| Compound | Symmetry | System | Functional | Remark | Result | expt. |
|---|---|---|---|---|---|---|
| ordered W0.5Mo0.5Se2 | Pmma | - | optB88-vdW | - | formation enthalpy -0.59 eV/atom | - |
| wurtzite indium arsenide | - | - | PBEsol | - | mean nearest-neighbor separation 2.629 Å; lattice parameter a 4.288 Å; cell length c 7.048 Å; average nearest-neighbor distance at the 4-coordinate In site 2.631 Å | a = 4.274 Å (wurtzite) |
| Li2InSb | P4/mmm | +0.8% biaxial strain in the (001) plane | revPBE | - | calculated VBM–CBM gap 0.00 eV | - |
| Cu2GaAlS4 | I-4 | +1.5% biaxial strain in the (001) plane | vdW-DF2 | - | calculated direct band gap 0.798 eV | - |
| ordered ScIn0.5Al0.5O3 | R3 | - | PBEsol | - | electron effective mass m* 0.49 mₑ | - |
| K2Ti4Mn2O13 | C2/m | - | PBE+U | - | total magnetic moment per atom 0.29 μB per atom | - |
| ordered GeS0.5Se0.5 | Pmn2_1 | - | HSE06@PBE | - | calculated VBM–CBM gap 1.24 eV | GeS0.5Se0.5 (alloy, Pnma): band gap = 1.38 eV (polarised absorption and photoreflectance) |
| Mg2PCl | R3m | - | PBE+D3(BJ) | - | lowest zone-centre optic mode frequency (negative when imaginary) 69.83 1/cm | - |
| Zr4Al2CN | P-3m1 | - | PBEsol | - | electronic density of states near the Fermi level (within about 0.2 eV) 0.378 states/eV per atom | - |
| Mo2CoNiSi2 | R-3m | - | PET-OMat-S (machine-learned potential) | - | C44 65.20 GPa | - |
| Ru3IrO8 | Cmmm | +1% biaxial strain in the (010) plane | LAK | - | calculated VBM–CBM gap 0.00 eV | - |
| ordered Mg0.5Zn0.5GeO2 | Cm | - | LDA | - | electron effective mass m* 0.70 mₑ | - |
| ordered GaTe0.5Se0.5 | P-6m2 | -1% biaxial strain in the (0001) plane | HSE06@PBE | - | calculated direct band gap 0.988 eV | GaTe0.5Se0.5 (alloy, monoclinic, C2/m): band gap = 1.8 eV (nanostructure, photoluminescence) |
| LiNiO6Cl | P312 | - | PBE | - | lattice parameter a 4.683 Å; cell length c 4.724 Å; mass density 3.648 g/cm3; mean nearest-neighbor separation 1.768 Å | - |
| ordered PbZr0.5Ti0.5O3 | P4/mmm | at 1.5 GPa | PBEsol | - | calculated direct band gap 1.615 eV | - |
| ZrTaVSi6 | P2 | - | PBEsol | - | electronic density of states near the Fermi level (within about 0.2 eV) 0.270 states/eV per atom | - |
| VWO5 | Pmc21 | - | SevenNet-0 (machine-learned potential) | - | volume 17.2 Å^3/atom | - |
| PdAu3Sn2 | C2/m | -0.75% biaxial strain in the (001) plane | PET-MAD-S 1.6 (machine-learned potential) | - | volume 20.4 Å^3/atom | - |
| rutile niobium dioxide | - | - | MACE-MPA-0 (machine-learned potential) | - | bulk modulus B0 230 GPa | NbO2 (tetragonal, I41/a): bulk modulus = 235.42 GPa (296 K, adiabatic, Hill average from single-crystal constants, ultrasonic pulse) |
| HfMo2TiO8 | P2/m | +1.5% uniaxial strain along [001] | r²SCAN | - | lattice parameter a 4.634 Å; length of lattice vector b 3.138 Å; cell length c 9.495 Å; mass density 6.569 g/cm3; mean nearest-neighbor separation 2.005 Å; shortest O–neighbor distance in the first coordination shell 1.979 Å | - |
| potassium iodide | Pm-3m | +2.4% biaxial strain in the (110) plane, other dimensions held | LDA | - | hole effective mass (harmonic mean over directions) 0.812 mₑ; strain energy Es 5.065 meV/atom; average in-plane normal stress (+ tensile, − compressive) 0.890 GPa | - |
| ordered TaMoSe0.5Te3.5 | Pm | +1.5% biaxial strain in the (001) plane | rVV10 | - | volume 27.0 Å^3/atom | - |
| CuAu-ordered GaAs0.5P0.5 | - | - | PBE+D3(BJ) | - | volume 21.9 Å^3/atom | - |
| Ca3PSb | Pmm2 | - | PBEsol | without LO-TO splitting | top zone-centre optical mode 272 1/cm | - |
| CaMn2Sb2 | P-3m1 | - | HSEsol | - | maximum local spin moment 4.311 μB | ordered moment = 2.8 μB (trigonal CaAl2Si2-type, for Mn, neutron diffraction) |
| ordered AlP0.375As0.625 | Pm | - | PBEsol | - | lattice parameter a 6.858 Å; length of lattice vector b 3.961 Å; cell length c 13.14 Å; mass density 3.229 g/cm3; mean nearest-neighbor separation 2.407 Å; conventional-cell β 100.0 ° | - |
| Fe2CoPd | P-6m2 | - | SevenNet-0 (machine-learned potential) | - | formation enthalpy -0.01 eV/atom | - |
| Ta2CN | P-6m2 | +1.2% uniaxial strain along [0001] | SevenNet-0 (machine-learned potential) | without LO-TO splitting | top zone-centre optical mode 597 1/cm | - |
| ZrTiWN3 | P3m1 | - | PBE | - | volume 10.6 Å^3/atom | - |
| Mn4GaP8 | I4_1/a | - | PBE | - | total magnetic moment per atom 0.05 μB per atom | - |
| WAg | Pm-3m | at 8 GPa | rev-vdW-DF2 | - | volume 15.9 Å^3/atom | - |
| MgZnO2 | Pmm2 | P-4m2 order | rigid-ion Morse (force field) | - | total-energy difference E − E(ordered Pm) 0.259 meV/atom | - |